Calculated properties

r2SCAN gives NbTiV (P4/nmm, tetragonal) a volume of 17 Å³/atom.
r2SCAN predicts that tetragonal CsO4Re (I41/amd, tetragonal) has a volume of 21 Å³/atom.
r2SCAN predicts that ZnMn2O3 (Imm2) has a volume of 12 Å³/atom.
r2SCAN predicts that Lu2O6TiZn (R3, rhombohedral) has a volume of 12 Å³/atom.
Experimentally, NdSBr (P21/c) has a volume of 27.81 Å³/atom (diffraction). r2SCAN gives NdSBr (P21/c) a volume of 29 Å³/atom.
r2SCAN gives Ti6Al2CO (Fm-3m) a volume of 14 Å³/atom.
r2SCAN+U gives FeKO6Si2 (P1, triclinic) a volume of 16 Å³/atom.
r2SCAN predicts that Ce2ZrO6 (P-3m1) has a volume of 13 Å³/atom.
In experiments on Ba2O5Tl2 (Pnma), the volume is 18.17 Å³/atom (diffraction). r2SCAN gives Ba2O5Tl2 (Pnma, orthorhombic) a volume of 18 Å³/atom.
r2SCAN gives AsPd3Si2Ti3 (P-62m, hexagonal) a volume of 15 Å³/atom.
r2SCAN+U+rVV10 gives Mn4AsBr5 (C2/m) a volume of 24 Å³/atom.
HSE06 predicts that CdO24Sr3Ta8 (P-31m, trigonal) has a volume of 14 Å³/atom.
r2SCAN+rVV10 predicts that BiCsLi2 (Fm-3m, cubic) has a volume of 29 Å³/atom.
r2SCAN predicts that Ba3Nb4O12 (P4mm, tetragonal) has a volume of 14 Å³/atom.
r2SCAN predicts that Hf2Ni4Ta (I4/mmm, tetragonal) has a volume of 15 Å³/atom.
r2SCAN gives B2HNb2 (Pmmn, orthorhombic) (non-spin-polarized) a volume of 10 Å³/atom.